Computed values

## Pd2Ni2SiGe3 [Pm]
DFT-PBEsol results
ΔEf: -0.44 eV/atom

## SiGe [P3m1], P = 4 GPa
DFT (LDA) results
calculated Eg (direct): 0.394 eV

## CdInAlO4 [R3m], +0.75% (0001) biaxial strain
DFT (LDA) results
calculated VBM–CBM gap: 1.03 eV

## Al2CS [R3m], -1.2% biaxial strain in the (0001) plane
DFT-PBE results
strain perpendicular to the (0001) plane: 0.512 %

## rock salt TaN
DFT-r2SCAN results
electronic DOS in a window of about ±0.2 eV centered on the Fermi energy: 0.390 states/eV per atom
⟨vF⟩: 10.28 10⁵ m/s

## GeHf5N8 [I-4]
mBJ results
calculated VBM–CBM gap: 2.88 eV

## KAlO2 [Fd-3m]
DFT (LDA) results
atomic volume: 15.7 Å³/atom
observed: KAlO2 (Pbca): volume 14.35 Å³/atom (300 K, diffraction)

## YMn6Sn6 [P6/mmm], ε_[0001] = +1.2%, uniaxial
WC results
electronic DOS in a window of about ±0.4 eV centered on the Fermi energy: 0.601 states/eV per atom
degree of spin polarisation around EF: -16.66 %
maximum atom-resolved spin moment: 2.392 μ_B
observed: unstrained YMn6Sn6 (P6/mmm): ordered moment 1.95 μB (single crystal, for Mn, 1.5 K, single-crystal neutron diffraction)

## rutile (TiO2)
DFT-PBE results
energy relative to the Pbca phase: 16.16 meV per atom

## PtIr2NiSi4 [Pm]
MACE-MPA-0 (machine-learned potential) results
frequency of the lowest Γ-point optical mode (negative values denote imaginary frequencies): 68.63 cm-1

## GaAlAs2 [Cc]
RPBE results
remark: doubtful: it includes the strain energy of another functional's geometry
relative energy E_rel (reference: Cm ordering): -0.056 meV per atom

## GaAlO3 [R3c]
DFT-PBEsol results
atomic volume: 9.3 Å³/atom